First-principles data

Calculations on the K_{Sr} defect (12-fold site) in orthorhombic strontium pyrotantalate (Cmcm) (1 in 8) with PBEsol yield a calculated widest band gap in the vicinity of the Fermi level of 2.974 eV and a calculated E_LUMO − E_HOMO of 0.000 eV. As measured, undoped Sr2Ta2O7 (Cmcm) has a band gap of 4.6 eV.

With r2SCAN+SOC, we obtain for cubic Ra2ZrSnO6 (Fm-3m) a calculated widest band gap in the vicinity of the Fermi level of 4.439 eV and a calculated E_LUMO − E_HOMO of 4.439 eV.

Calculations on the Lu_{Te} defect (3-fold site) in β-arsenic telluride (1 in 21) with HSE06+D3(BJ) yield a calculated widest band gap in the vicinity of the Fermi level of 0.710 eV and a calculated E_LUMO − E_HOMO of 0.000 eV. In the lab, undoped As2Te3 (amorphous) shows an optical gap of 0.83 eV (298 K, from (αħω)^1/2 extrapolation).

Calculations on the Sn_{Ge} defect in tetragonal Zn2GeSiN4 (I-4) (1 in 4) with r²SCAN yield a calculated widest band gap in the vicinity of the Fermi level of 2.645 eV and a calculated E_LUMO − E_HOMO of 2.645 eV.

Calculations on the P_{Zn}[0] defect (site 1 of 2) in tetragonal Zn2SiGeP4 (I-4) (40-atom cell) with r2SCAN+rVV10+SOC yield a calculated widest band gap in the vicinity of the Fermi level of 0.746 eV and a calculated E_LUMO − E_HOMO of 0.000 eV.

Calculations on W substituting for Si in K2NiF4-type Ca2SiO4 (I4/mmm) (1 in 5) with LDA yield a calculated widest band gap in the vicinity of the Fermi level of 2.971 eV and a calculated E_LUMO − E_HOMO of 0.000 eV.

With HSE06, we obtain for cubic Sr6GeO8 (Fm-3m) a calculated widest band gap in the vicinity of the Fermi level of 3.185 eV and a calculated E_LUMO − E_HOMO of 3.185 eV.

Calculations on Ag substituting for Zr in ZrSiO4 (I41/amd) (1 in 6) with HSE06 (remark: doubtful: the moment doesn't fit the electron count, so bands are partly filled on this k-mesh) yield a calculated widest band gap in the vicinity of the Fermi level of 4.154 eV, a calculated E_LUMO − E_HOMO of 0.000 eV, a net spin magnetization integrated over the cell of 1.5 μB and a highest spin magnetic moment among all atomic sites of 0.216 μB. As measured, undoped ZrSiO4 (I41/amd) has a band gap of 7.1 eV (estimate from synchrotron-excited luminescence spectra).